DFT results

We ran GGA-PBEsol on Cu4OS (110) (P-43m) (film 9.6 angstroms in thickness) and found that its γ_surf is 0.5 J/m^2.
When the (11-20) surface of In2PSb (P3m1) (6.7 Å film) is calculated with GGA-PBE, the average nearest-neighbor distance is 2.631 angstrom, the vertical distance between the film's topmost and bottommost nuclei is 5.240 angstrom and the separation of the closest pair of atoms is 2.530 angstrom.
We ran r2SCAN meta-GGA on gallium on the aluminum site (Ga(Al)) (next to 6 Al and 6 V) in Al2V3TiC2 (P3m1) (substitution level 1/8) and found that its substitution energy E_sub is 0.0 eV.
We ran DFT-LDA on a freestanding sheet of MoWO6 (Pmn21) (1L) and found that its effective mass of electrons is 0.50 m0.
We ran GGA-PBE on lead on the gallium site (Pb(Ga)) in zinc-blende gallium(III) nitride (substitution level 1/16) (remark: doubtful) and found that its total magnetic moment per cell is 0.593 Bohr magnetons and its largest local spin magnetic moment μ_spin is 0.082 Bohr magnetons.
We ran HSE06@PBE on the (10-10) surface plane of cesium hexafluorozirconate (Cs2ZrF6) (P-3m1) (film 5.4 angstroms in thickness) and found that its valence band maximum below the vacuum level is 8.9 eV.
We ran GGA-PBEsol on CsRbSnCl6 (F-43m) and found that its static relative permittivity is 7.
When CaAgAs (P-62m) is calculated with GGA-PBEsol (remark: doubtful), the polycrystalline shear modulus in the Voigt-Reuss-Hill approximation is 42.30 GPa, the Young's modulus (Voigt–Reuss–Hill average) is 105.7 GPa, the C11 is 122.4 GPa, the C12 is 40.14 GPa, the C13 is 45.82 GPa and the C33 is 124.2 GPa.
Measurements on undoped SiO2 (P42/mnm) find an optical gap of 8.75 eV (single crystal, 290 K, optical absorption threshold). When the neutral silicon vacancy (V(Si)) in rutile-type silicon dioxide (calculated in a cell of 24 atoms) is calculated with HSE03, the computed max. energy gap near EF is 5.503 eV, the computed energy separation between the highest filled and lowest empty states is 0.000 eV, the total magnetic moment per cell is 4 Bohr magnetons and the largest local spin magnetic moment μ_spin is 0.488 Bohr magnetons.
When palladium on the copper site (Pd(Cu)) in stannite copper manganese tin sulfide (doped with 25% palladium) is calculated with GGA-PBE, the electronic density of states near the Fermi level (within about 0.4 eV) is 0.325 states/eV per atom, the spin polarisation in the vicinity of the Fermi level is 34.86 %, the total magnetic moment per cell is 8.324 Bohr magnetons and the largest local spin magnetic moment μ_spin is 3.691 Bohr magnetons.
We ran HSE06 hybrid DFT on hexagonal-diamond germanium (11-20) (P63/mmc) (H-terminated 10.0 Å slab) and found that its E_vac − E_CBM is 3.1 eV.
We ran MACE-MPA-0 (machine-learned potential) on SnTi3O8 (P3m1) and found that its average volume per atom is 26 Å³/atom.
We ran GGA-PBEsol on Sn substituting for Sb in AuSb2 (Pa-3) (12.5% Sn) and found that its electronic density of states near the Fermi level (within about 0.4 eV) is 0.403 states/eV per atom.
When the (11-20) surface plane of molybdenum phosphide (MoP) (P-6m2) (film 9.7 angstroms in thickness) is calculated with GGA-PBE, the γ_surf is 2.4 J/m^2.
We ran DFT-LDA on a neutral indium self-interstitial (In(i)) in AlIn5P4As2 (P3m1) (calculated in a cell of 36 atoms) and found that its computed max. energy gap near EF is 0.241 eV and its computed energy separation between the highest filled and lowest empty states is 0.000 eV.
We ran r2SCAN meta-GGA on the neutral titanium vacancy (V(Ti)) in TiTaCN (P4/mmm) (calculated in a cell of 32 atoms) and found that its electronic density of states near the Fermi level (within about 0.4 eV) is 0.317 states/eV per atom.
We ran SevenNet-l3i5 (machine-learned potential) on Ni3Ta (100) (Pmmn) (film 4.2 angstroms in thickness) and found that its γ_surf is 1.5 J/m^2.
We ran DFT-LDA on a freestanding sheet of Sb4SSeTe4 (Cm) (1L) (remark: doubtful) and found that its E_vac − E_CBM is 4.9 eV.
We ran GGA-PBEsol on Cd5TiY3Si6 (P31m) and found that its average volume per atom is 21 Å³/atom.
We ran GGA-PBEsol on CoNiSi4 (R-3m) and found that its lattice parameter a is 3.779 angstrom, its unit cell dimension c is 18.53 angstrom, its ρ_calc is 4.999 g/cm3, its average nearest-neighbor distance is 2.296 angstrom and its separation of the closest pair of atoms is 2.282 angstrom.
We ran r2SCAN meta-GGA on antimony on the phosphorus site (Sb(P)) in Al4NPAs2 (Cm) (substitution level 1/4) and found that its lattice parameter a is 13.90 angstrom, its b-axis lattice constant is 3.795 angstrom, its unit cell dimension c is 6.504 angstrom, its ⟨d⟩ from the doped site to its 4 NNs is 2.564 angstrom and its volume change per atom is 2.478 %.
We ran DFT-LDA on Ga2AsCl (100) (Pmn21) (film 8.0 angstroms in thickness) (remark: doubtful: it includes the strain energy of another functional's geometry) and found that its γ_surf is 0.3 J/m^2.
When indium on the copper site (In(Cu)) in infinite-layer CuCaO2 (substitution level 1/8) is calculated with r2SCAN meta-GGA, the electronic density of states near the Fermi level (within about 0.4 eV) is 0.150 states/eV per atom.
When a freestanding sheet of Zr2Hf2Se4Te3S is calculated with r2SCAN meta-GGA, the valence band maximum below the vacuum level is 5.3 eV.
We ran r2SCAN meta-GGA on silicon on the arsenic site (Si(As)) (site 4 of 5) in In6As5Sb (Pm) (substitution level 1/10) and found that its lattice parameter a is 7.556 angstrom, its b-axis lattice constant is 4.355 angstrom, its unit cell dimension c is 10.74 angstrom, its ⟨d⟩ from the doped site to its 4 NNs is 2.577 angstrom and its volume change per atom is -0.508 %.
We ran DFT-LDA on PdPtGeSi (100) (Pmn21) (film 3.6 angstroms in thickness) (remark: doubtful: it includes the strain energy of another functional's geometry) and found that its γ_surf is 1.3 J/m^2.
We ran r2SCAN meta-GGA on Ga2NAs (11-20) (P3m1) (film 7.1 angstroms in thickness) and found that its γ_surf is 0.1 J/m^2.
When GeSiCSn (11-20) (R3m) (film 7.5 angstroms in thickness) is calculated with rSCAN, the E_vac − E_CBM is 4.4 eV.
When PbSnSTe (010) (Cm) (film 8.8 angstroms in thickness) is calculated with HSE06 hybrid DFT, the valence band maximum below the vacuum level is 4.9 eV.
When AlGa2PAs2 (11-20) (P3m1) (film 10.0 angstroms in thickness) is calculated with HSE06@PBE, the computed energy band gap is 1.5 eV.
When Zn3CdS3Se (Cm) (biaxially strained by +1.6% in the ordered crystal's own (001) plane) is calculated with vdW-DF-cx, the computed max. energy gap near EF is 1.549 eV and the computed energy separation between the highest filled and lowest empty states is 1.549 eV.
We ran GGA-PBEsol on PdPtSe4 (010) (P21/c) (film 8.9 angstroms in thickness) and found that its γ_surf is 0.6 J/m^2.